Calculated properties

[revTPSS] Si2CGe (Pmm2, no. 25): density of electronic states g(E) within roughly 0.4 eV on either side of the Fermi level = 0.133 states/eV per atom
[optB88-vdW] fcc Ir(110) surface (Fm-3m, no. 225), 4.1 Å film: E_vac − E_F = 5.1 eV [experiment: work function = 5.42 eV (fcc, single crystal, (110) face, field emission retarding potential)]
[PBEsol] inverse perovskite La3InN, neutral v_N, 40-atom cell: density of electronic states g(E) within roughly 0.4 eV on either side of the Fermi level = 0.656 states/eV per atom
[MACE-MPA-0 (machine-learned potential)] Ti2Nb2Co3Ru (Fmmm, no. 69) (remark: doubtful: it relaxed to a cell whose proportions differ from the given one's by over 8%): Voigt–Reuss–Hill shear modulus = 42.03 GPa, Hill Young's modulus E_H = 116.8 GPa, frequency of the highest optical mode at Γ in the computed cell = 238.6 cm⁻¹
[WC] NbVN2(11-20) surface (P3m1, no. 156), 7.7 Å film: density of electronic states g(E) within roughly 0.2 eV on either side of the Fermi level = 0.583 states/eV per atom
[PBEsol] WC-type MoN: V/N = 10 A^3/atom [experiment: MoN (P63mc): volume = 10.01 Å³/atom (diffraction)]
[vdW-DF-cx] BiSbSe2Te (C2/m) (remark: doubtful: the gap is so narrow that the bands may be inverted): electron band mass = 0.11 m_e
[LDA+U] YNbO4 (P2/c, no. 13), Zr_Y, 1 in 4: cell spin magnetic moment = 1 Bohr magnetons, maximum atom-resolved spin moment = 0.533 Bohr magnetons